Q: What does r²SCAN+rVV10 give for ZrBr2 (zirconium dibromide) in No. 166?
A: The modulus of rigidity (G) is 22 GPa and the elastic modulus (E) is 55 GPa.

Q: What does r2SCAN meta-GGA give for cubic perovskite KBiO3 in Pm-3m?
A: The root-mean-square Fermi speed ⟨v_F²⟩^(1/2) is 2.74 10⁵ m/s, the a-axis plasma frequency is 2.52 eV, the ω_p,b is 2.52 eV and the plasma frequency ω_p along c is 2.52 eV.

Task: estimate the ensemble Monte Carlo (on r²SCAN's valleys corrected by HSE06) result for AsMgPSn in No. 24.
Answer: mean electron velocity over the first 50 nm of travel (E = 100 kV/cm) 2.75 10⁷ cm/s and drift velocity of electrons in an electric field of 100 kV/cm 0.68 10⁷ cm/s

Q: What does HSE06 hybrid DFT give for CsHf4Ni4Te10Y in No. 8?
A: The theoretical bandgap energy is 0.91 eV.

Task: estimate the GGA-PBEsol result for Nb2Ti2V3Zn5 in No. 187.
Answer: modulus of rigidity (G) 68 GPa and elastic modulus (E) 177 GPa

Q: What does r²SCAN+rVV10 give for Cs2Sb7Tl in No. 2?
A: The formation energy is -0.21 eV per atom.

Q: What does r2SCAN meta-GGA give for As4SeY5 in No. 87?
A: The average volume per atom is 24.5 Å³/atom.

Task: estimate the r2SCAN meta-GGA result for CoAl(BO3)2 in P21/c.
Answer: bulk modulus B_0 234 GPa

Task: estimate the r2SCAN meta-GGA result for Ba5In2Se6 in No. 166.
Answer: density 5.09 g cm⁻³, energy relative to competing phases 30 meV/atom and E_coh 4.23 eV per atom

Q: What does r2SCAN meta-GGA give for NaBiW2O8 in I-4?
A: The modulus of rigidity (G) is 32 GPa and the elastic modulus (E) is 84 GPa.

Q: What does r²SCAN+U give for a Fe2MgO6Pt(0001) slab in No. 146 (remark: may be polar)?
A: The γ_surf is 1.28 J/m2.

Q: What does r²SCAN+rVV10 give for C4CdN8Zn3 in No. 121?
A: The formation energy is -0.11 eV per atom.

Q: What does r2SCAN meta-GGA give for PtAsP in P213?
A: The bulk modulus B_0 is 171 GPa.

Task: estimate the a photodiode's simulation (drift-diffusion, with G0W0's gap and AMSET on r²SCAN's bands) result for AlGe2LaO9Sr2 in No. 156 (wavelength: 248, thickness: 2000, diameter: 50, bias: 3, gap: G0W0, bands: semilocal).
Answer: photodiode 3 dB bandwidth 1.14 GHz, quantum efficiency η at λ = 248 nm 13 %, product of 3 dB bandwidth and QE 0.15 GHz and photocurrent density at saturation 470.6 A/cm²

Q: What does r²SCAN+rVV10 give for Pr2O2Se (praseodymium oxyselenide) in No. 164?
A: The average volume per atom is 19.9 Å³/atom.
Measurements on it find a volume of 19.57 Å³/atom (diffraction).

Task: estimate the optB86b-vdW result for LaMgSb2 in No. 57.
Answer: formation energy -0.78 eV per atom